When rhombohedral AgKO in R3m, no. 160 is calculated with DFT-PBE, the computed band gap is 0.00 eV. When tetragonal Zr₂SrBaO₆ in P4/mmm, no. 123 (at 4.5 GPa) is calculated with LDA (VWN), the computed band gap is 3.21 eV. We ran mBJ on orthorhombic Ti₂SiGeO₈ in Imm2, no. 44 (-3% biaxial strain in the (001) plane, other dimensions held) and found that its computed band gap is 3.03 eV. When rhombohedral BaSrTi₂O₆ (BST50) in R3m, no. 160 (-2% biaxial strain in the (0001) plane) is calculated with RPBE, the computed band gap is 1.94 eV. In experiments on Ba0.5Sr0.5TiO3 (alloy, Pm-3m), the optical gap is 3.96 eV (film). When TiWN2 in P-6m2 (at 4 GPa) is calculated with DFT (LDA), the computed band gap is 0.00 eV. When trigonal ordered Mg₀.₅Zn₀.₅O in P3m1, no. 156 (-2% uniaxial strain along [0001]) is calculated with HSE06@PBE, the computed band gap is 3.63 eV. Experiment gives Mg0.5Zn0.5O (alloy) a band gap of 4.5 eV (film). When tetragonal SnTiS₄ in I4̄, no. 82 (-3% uniaxial strain along [001]) is calculated with DFT (LDA), the computed band gap is 0.80 eV. We ran rSCAN on rhombohedral Ti₂CN in R3̄m, no. 166 and found that its computed band gap is 0.00 eV. We ran DFT-PBE on Sr2Cu2SiGe in Pmm2 and found that its computed band gap is 0.00 eV. We ran DFT-PBE on tetragonal Al₂YLuO₆ in P4/mmm, no. 123 and found that its computed band gap is 2.98 eV. When a sheet of GeTe (+1.5% biaxial strain in its plane) is calculated with DFT-PBEsol, the computed band gap is 0.77 eV. When orthorhombic SnGeSi₄ in C222₁, no. 20 is calculated with PBE0, the computed band gap is 1.60 eV. When K2NiF4-type MoSr₂O₄ (at 6 GPa) is calculated with LAK, the computed band gap is 0.00 eV. Experimentally, MoSr2O4 (I4/mmm) at ambient pressure has a band gap of 0 eV (a metal, no gap). When rock-salt CsCl in Fm-3m is calculated with WC, the computed band gap is 5.13 eV. Experiment gives CsCl (Pm-3m) a band gap of 8.0 eV. We ran HSEsol on trigonal PtSnVSe₆ in P3m1, no. 156 and found that its computed band gap is 0.00 eV. When Mo4SSe7 in P3m1 is calculated with DFT (LDA), the computed band gap is 0.52 eV. We ran WC on tetragonal ordered ZnS₀.₅Se₀.₅ in P4̄m2, no. 115 (+2% biaxial strain in the (001) plane) and found that its computed band gap is 1.24 eV. We ran DFT-PBE on PbSiO3 in Pm-3m (+1.6% biaxial strain in the (111) plane, other dimensions held) (remark: doubtful) and found that its computed band gap is 0.95 eV. When rhombohedral ordered Cd₀.₅Hg₀.₅S in R3m, no. 160 is calculated with DFT-HSE06, the computed band gap is 1.17 eV. When orthorhombic Pb₂InNbO₆ (lead indium niobate) in Amm2, no. 38 is calculated with HSE06@PBE, the computed band gap is 4.02 eV. When β-MoSi2 in P6222 is calculated with SCAN, the computed band gap is 0.32 eV. We ran HSE06@PBE on In2O3 in C2/m and found that its computed band gap is 2.19 eV. In the lab, In2O3 (cubic, Ia-3) shows a band gap of 2.6 eV (indirect, forbidden). When chalcopyrite ZnSiAs2 in I-42d is calculated with mBJ, the computed band gap is 1.76 eV. In experiments on it, the band gap is 1.7 eV. When rhombohedral ordered AgCl₀.₅Br₀.₅ in R3̄m, no. 166 (+3% biaxial strain in the (0001) plane) is calculated with WC, the computed band gap is 0.54 eV. When CsVBr3 in P63/mmc is calculated with HSE06+D3(BJ) (remark: not the ground state), the computed band gap is 3.04 eV. We ran PBE0+D3(BJ)-ATM on orthorhombic PtZrSi in Pnma, no. 62 (+1.5% biaxial strain in the (001) plane) and found that its computed band gap is 0.00 eV. When trigonal ordered MoSe₁.₅Te₀.₅ in P3m1, no. 156 (+0.5% uniaxial strain along [11-20]) is calculated with HSE06@PBE, the computed band gap is 1.00 eV. As measured, MoSe1.5Te0.5 (alloy, P63/mmc) has an optical gap of 1.42 eV (1 layer, photoluminescence peak). We ran DFT-HSE06 on rhombohedral FeLa₂LiO₆ in R3̄, no. 148 (+2.4% biaxial strain in the (0001) plane, other dimensions held) (remark: doubtful: the step to a band edge, which was taken from another method's bands, may not hold here) and found that its computed band gap is 2.45 eV. When CdCl2 in R-3m (+2% biaxial strain in the (0001) plane, other dimensions held) is calculated with HSE06@PBE, the computed band gap is 4.64 eV. As measured, unstrained CdCl2 (R-3m) has a band gap of 6.4 eV (single crystal, near-normal-incidence reflectance). We ran DFT-PBEsol on triclinic ordered Hf₀.₇₅Zr₀.₂₅O₂ in P1, no. 1 (+1.5% shear strain between [010] and [001]) and found that its computed band gap is 3.82 eV. When rutile SnO2 in P42/mnm (+1.6% biaxial strain in the (001) plane) is calculated with HSE06@PBE, the computed band gap is 2.68 eV. In experiments on unstrained SnO2 (rutile, P42/mnm), the band gap is 3.5 eV. We ran HSE06@PBE on trigonal NaAsSeTe in P3m1, no. 156 and found that its computed band gap is 0.86 eV.